We ran r²SCAN on Nb6MoZn in I4/mmm and found that its N(E) within ~0.2 eV of EF is 1.054 states/eV per atom.
When orthorhombic W2Ti in Cmmm is calculated with GGA-PBEsol, the N(E) within ~0.2 eV of EF is 1.091 states/eV per atom, the Drude plasma energy ħω_p averaged over directions is 6.841 eV and the orientationally averaged ρλ figure of merit is 5.888 10⁻¹⁶ Ω m².
We ran HSE on monoclinic In2GaAsBi2 in Cm (at the lattice parameters of In2GaAsSb2) and found that its N(E) within ~0.2 eV of EF is 0.322 states/eV per atom.
We ran GGA-PBEsol on CaAg2As2 in P-3m1 and found that its N(E) within ~0.2 eV of EF is 0.495 states/eV per atom, its C11 is 113.6 GPa, its C12 is 52.23 GPa, its C13 is 45.70 GPa, its C33 is 76.58 GPa and its C44 is -6.08 GPa.
When NiGe in P4/nmm (-4.5% biaxial strain in the (110) plane, other dimensions held) is calculated with MS2, the N(E) within ~0.2 eV of EF is 0.272 states/eV per atom and the ⟨vF⟩ is 6.185 10⁵ m/s.
We ran HSE on orthorhombic Ta2C in Pnnm and found that its N(E) within ~0.2 eV of EF is 0.173 states/eV per atom.
We ran GGA-PBEsol on orthorhombic MoCu5 in Cmmm and found that its N(E) within ~0.2 eV of EF is 0.522 states/eV per atom.
We ran optB88-vdW on tetragonal Ni3InAl2 in P4/mmm and found that its N(E) within ~0.2 eV of EF is 0.373 states/eV per atom.
When orthorhombic Sr2CuO3 in Immm (-2% biaxial strain parallel to (010)) is calculated with rMS-RPBEl, the N(E) within ~0.2 eV of EF is 0.113 states/eV per atom, the energy relative to the unstrained structure is 7.610 meV/atom and the half-trace of the in-plane stress tensor (compression negative) is -3.965 GPa.
When L12 NbRu3 in Pm-3m (-2.4% biaxial strain in the (111) plane, other dimensions held) is calculated with HSE, the N(E) within ~0.2 eV of EF is 0.828 states/eV per atom, the ⟨vF⟩ is 6.400 10⁵ m/s, the energy relative to the unstrained structure is 40.69 meV/atom and the half-trace of the in-plane stress tensor (compression negative) is -20.29 GPa.
When orthorhombic BaAuSi in Pmma (at the lattice parameters of SrAuSi) is calculated with r²SCAN (remark: doubtful), the N(E) within ~0.2 eV of EF is 0.321 states/eV per atom.
We ran LDA on monoclinic TaNi in P2_1/m and found that its N(E) within ~0.2 eV of EF is 1.008 states/eV per atom and its ⟨vF⟩ is 3.264 10⁵ m/s.
We ran r2SCAN+rVV10 on SrAgPd2Ga in I-4m2 and found that its N(E) within ~0.2 eV of EF is 0.380 states/eV per atom.
When alpha-ZrSi in Pnma is calculated with PBEsol+SOC, the N(E) within ~0.2 eV of EF is 0.267 states/eV per atom.
When orthorhombic W2PtNi in Pmm2 is calculated with optB86b-vdW, the N(E) within ~0.2 eV of EF is 0.703 states/eV per atom and the ⟨vF⟩ is 3.679 10⁵ m/s.
When HfRuRhGa in F-43m is calculated with LDA, the N(E) within ~0.2 eV of EF is 0.090 states/eV per atom, the Hill shear modulus is 107.0 GPa, the Hill-averaged Young's modulus is 278.4 GPa, the C11 is 371.8 GPa, the C12 is 164.1 GPa and the C44 is 109.1 GPa.
We ran GGA-PBEsol on tetragonal LuMo5 in P4/mmm (+0.5% uniaxial strain parallel to [100]) and found that its N(E) within ~0.2 eV of EF is 0.745 states/eV per atom, its energy relative to the unstrained structure is 0.381 meV/atom and its uniaxial stress σ (positive in tension) is 1.470 GPa.
We ran GGA-PBEsol on Ir5Pt3 in P4/mmm (at 7.5 GPa) and found that its N(E) within ~0.2 eV of EF is 1.210 states/eV per atom.
We ran HSE03 on hexagonal V4InSiC2 in P-6m2 and found that its N(E) within ~0.2 eV of EF is 0.430 states/eV per atom.
We ran GGA-PBEsol on tetragonal HfGaSe in P4/nmm and found that its N(E) within ~0.2 eV of EF is 0.443 states/eV per atom, its Hill shear modulus is 52.67 GPa, its Hill-averaged Young's modulus is 137.6 GPa, its C11 is 161.3 GPa, its C12 is 137.5 GPa and its C13 is 66.42 GPa.
We ran HSE on TiPt6Pd in P4/mmm (+1% biaxial strain in the (001) plane) and found that its N(E) within ~0.2 eV of EF is 0.685 states/eV per atom, its energy relative to the unstrained structure is 2.488 meV/atom and its half-trace of the in-plane stress tensor (compression negative) is 2.389 GPa.
When trigonal Rh3CuGa2 in P-3m1 is calculated with optB88-vdW+SOC, the N(E) within ~0.2 eV of EF is 0.501 states/eV per atom.
When Zr2CoIr3In2 in C222 (+2% biaxial strain in the (010) plane) is calculated with rev-vdW-DF2, the N(E) within ~0.2 eV of EF is 0.440 states/eV per atom.
We ran GGA-PBEsol on Cu3Au-type MnPt3 (-1.6% biaxial strain parallel to (110)) and found that its N(E) within ~0.2 eV of EF is 0.823 states/eV per atom, its ⟨vF⟩ is 3.993 10⁵ m/s, its spin polarisation near the Fermi level is 32.50 %, its max. atomic spin moment ms is 3.726 μB, its energy relative to the unstrained structure is 9.782 meV/atom and its half-trace of the in-plane stress tensor (compression negative) is -6.801 GPa. When unstrained MnPt3 (Pm-3m) is measured, the ordered moment is 3.6 μB (for Mn, 77 K, neutron diffraction with magnetization).